Computed values

1. Na2CdSiSeS3 (P2): DFT-PBEsol volume 21.1 Å³/atom
2. Y2SnTe4 (yttrium tin telluride) (#8): DFT-r2SCAN volume 35.3 Å³/atom
3. fergusonite lutetium tantalate (#15), +1% biaxial strain in the (001) plane: DFT-PBEsol volume 11.9 Å³/atom; vs lab value: unstrained LuTaO4 (P2/c): volume 11.92 Å³/atom (diffraction)
4. C9H7P3 (#2), -1% biaxial strain in the (001) plane: rVV10 volume 12.8 Å³/atom
5. ordered Zn1.5Cd0.5GaNO2 (#1), +0.75% uniaxial strain along [100]: PET-MAD-S 1.6 (machine-learned potential) volume 12.3 Å³/atom
6. BaCr4InO7 (F-43m): DFT-PBEsol volume 13.0 Å³/atom
7. Zn3SnHg2S6 (zinc tin mercury sulfide) (#1): DFT-PBEsol volume 22.9 Å³/atom
8. Zn6NSbBi2 (#225): DFT-PBEsol volume 20.0 Å³/atom
9. ordered KLi2Sb0.5As0.5 (#25): DFT-HSE06 volume 25.4 Å³/atom
10. CaBeSbH (#156): DFT-PBEsol volume 16.8 Å³/atom
11. ordered Mg0.2Cd0.6Zn0.2S0.6Se0.4 (#1), P1 order with 45% unlike pairs: DFT-HSE06 volume 25.0 Å³/atom
12. CaSbNO2 (I4/mcm): DFT-r2SCAN volume 12.1 Å³/atom
13. ordered Sc0.2Al0.8N (#71): DFT-r2SCAN volume 8.9 Å³/atom
14. Mo2CoB2 (molybdenum cobalt boride) (#71): DFT-r2SCAN volume 10.2 Å³/atom
15. Sc2SbSe (#166), -2.4% biaxial strain in the (11-20) plane: DFT-HSE06 volume 21.9 Å³/atom
16. CsTlMg2Sb2 (P-3m1): MACE-MPA-0 (machine-learned potential) volume 34.8 Å³/atom
17. MgLa3O (Pm-3m), at 1 GPa: PET-OMAD-S (machine-learned potential) volume 26.0 Å³/atom
18. Ga2SiO (#122): DFT-r2SCAN volume 16.6 Å³/atom
19. LiHf2Cl6 (lithium hafnium chloride) (#162), at 1 GPa: PET-OMat-S (machine-learned potential) volume 21.4 Å³/atom
20. germanium disulfide (#137), at 3 GPa: HSE06+D3 volume 20.6 Å³/atom; vs lab value: GeS2 (I-42d) at ambient pressure: volume 22.88 Å³/atom (diffraction)
21. ordered Ba2Sn0.75Ge0.25P2 (#1), -2.4% biaxial strain in the (001) plane: DFT-PBEsol volume 29.1 Å³/atom
22. MgAl2SnO6 (magnesium aluminum tin oxide) (#164): MACE-MPA-0+D3(BJ) (machine-learned potential) volume 11.1 Å³/atom
23. As2O3 (P63mc): TM volume 12.1 Å³/atom; vs lab value: As2O3 (P21/c): volume 16.25 Å³/atom (100 K, diffraction)
24. SrZnBiF (strontium zinc bismuth fluoride) (#129), +0.5% biaxial strain in the (001) plane: N12 volume 22.5 Å³/atom